With PBE, we obtain for a 2D form of ordered GeS₀.₅Se₀.₅ (biaxial strain ε_∥ = +1.2%) an ionisation energy of 4.8 eV. With PET-OMAD-S (machine-learned potential), we obtain for GaBP2 (space group R3m) a G_VRH of 65.10 GPa, a polycrystalline Young's modulus (Hill) of 162.7 GPa, a second-order elastic constant C11 of 189.7 GPa, a second-order elastic constant C12 of 60.54 GPa, a second-order elastic constant C13 of 56.98 GPa and a second-order elastic constant C33 of 254.4 GPa. With r²SCAN, we obtain for ordered Si₀.₅Ge₂.₅P₄ (space group Pm, No. 6) (pressure: 2 GPa) a V/N of 22 Å³ per atom. Calculations on Li2CdPb (space group P-6m2) with r²SCAN yield a D_calc of 6.322 g cm⁻³, an average nearest-neighbor distance of 2.694 Å, a cell length a of 4.483 Å, a c-axis lattice parameter of 5.033 Å and an average of the 6 shortest interatomic distances from the Pb site of 2.876 Å. Calculations on ordered NiSi₀.₂₅Ge₀.₇₅ (space group R3, No. 146) with MACE-MPA-0 (machine-learned potential) yield a ΔE_f of -0.2 eV/atom. With PBE, we obtain for MnCoPdCu (space group Pmm2, No. 25) a D_calc of 8.958 g cm⁻³, an average nearest-neighbor distance of 2.538 Å, a cell length a of 2.691 Å, a cell length b of 3.731 Å, a c-axis lattice parameter of 5.241 Å and an average of the 12 shortest interatomic distances from the Cu site of 2.633 Å. Calculations on Eu₂NiGa₁₂ (space group P4/nbm, No. 125) with PBE+U yield a V/N of 20 Å³ per atom. Calculations on WS₃ (space group Pm3̄m, No. 221) (+4.5% equibiaxial strain in (001)) with optB88-vdW yield an average in-plane stress (σ_xx + σ_yy)/2 (tensile > 0) of 8.004 GPa. With PBEsol, we obtain for Ga₂Al₅As₇ (space group C2, No. 5) (C2 chemical order, 43% hetero-pairs) an energy difference ΔE with respect to the C2 arrangement having 48% dissimilar-atom pairs of -0.195 meV atom⁻¹. With vdW-DF, we obtain for MnSe (space group R3̄m, No. 166) (+2% equibiaxial strain in (0001)) (remark: doubtful: it includes the strain energy of another functional's geometry) a strain energy per atom of -7.572 meV atom⁻¹. With PBEsol, we obtain for In₂Ga₅P₇ (space group R3m, No. 160) a CBM effective mass of 0.10 m₀. When BiSbSe2Te (tetradymite solid solution, R-3m) is measured, the band gap is 0.3 eV (77 K, scanning tunneling spectroscopy). With GW (G0W0 from PBE), we obtain for BiSbSe₂Te (space group P2/m, No. 10) a computed min. direct gap of 0.524 eV. Calculations on ordered PbS₀.₅Te₀.₅ (space group R3̄m, No. 166) with LDA yield a second-order elastic constant C33 of 79.77 GPa, a second-order elastic constant C44 of 52.62 GPa, a Poisson's ratio (Voigt–Reuss–Hill average) of 0.254, a polycrystalline longitudinal elastic wave velocity v_l of 3.438 km s⁻¹, a transverse elastic wave velocity in the polycrystal of 1.975 km s⁻¹ and an elastic Debye temperature θ_D of 214.9 K. Calculations on ordered Sc₀.₅Ga₀.₅N (space group Imma, No. 74) with PBEsol yield a ΔE_f of -1.1 eV/atom. Calculations on RbCaBr₂I (space group Pmma, No. 51) (uniaxial [001] strain of -2.4%) with PBE yield a distance from Rb to its farthest first-shell neighbor of 4.288 Å and a mean strain normal to the load axis of 0.765 %. With PET-OMAD-S (machine-learned potential), we obtain for Sc₂AlN₃ (space group Immm, No. 71) a ΔE_f of -1.8 eV/atom. Calculations on Te₂As₂S (space group C2/m, No. 12) with LDA yield a V/N of 25 Å³ per atom. Calculations on Li₃PS₄ (space group I4̄2m, No. 121) (uniaxial [110] strain of -2%) with PBEsol (remark: without LO-TO splitting) yield a highest phonon wavenumber at q = 0 (without LO–TO splitting) of 533 cm-1. With PBE, we obtain for ZnAl (space group Fd-3m) an average DOS within approximately ±0.2 eV of the Fermi level of 0.351 states/eV per atom and a Fermi velocity averaged over the Fermi surface of 13.29 10⁵ m/s. Calculations on MoReS4 (space group P-6m2) with r2SCAN+rVV10 yield a V/N of 18 Å³ per atom. Calculations on KScTi2O6 (space group I-42m) with r²SCAN yield a computed min. direct gap of 2.461 eV. Calculations on LaTi₂BiO₆ (space group R32, No. 155) (-0.8% equibiaxial strain in (0001)) with LDA yield an average DOS within approximately ±0.2 eV of the Fermi level of 0.454 states/eV per atom. With SevenNet-l3i5 (machine-learned potential), we obtain for Al3As2Sb (space group Cm) a frequency of the lowest Γ-point optical mode (negative values denote imaginary frequencies) of 55.58 cm-1. Experimentally, MnTiO3 (R-3) has a = 5.138, c = 14.282 Å (ilmenite, powder, 300 K, hexagonal setting, joint x-ray and neutron Rietveld refinement) and a density of 4.54 g/cm³ (pyrophanite, specific gravity of mineral). With PBE, we obtain for pyrophanite (MnTiO3) (space group R-3) a cell length a of 5.142 Å, a c-axis lattice parameter of 14.33 Å, a D_calc of 4.579 g cm⁻³, an average nearest-neighbor distance of 1.934 Å, a minimum first-shell distance around Ti of 1.894 Å and a distance from Ti to its farthest first-shell neighbor of 2.117 Å.